Simulation summary

Formula	Space group	Method	Remark	V/N [Å^3/atom]	experiment
Ni2PdCuIn2	P3m1	MACE-MPA-0 (machine-learned potential)	-	15.0	-
triclinic Nb$_2$O$_5$	#2	PET-MAD-S 1.6+D3(BJ) (machine-learned potential)	doubtful: a label or description may not fit the structure that was computed	13.5	Nb2O5 (C2/c): volume = 11.91 Å³/atom (diffraction)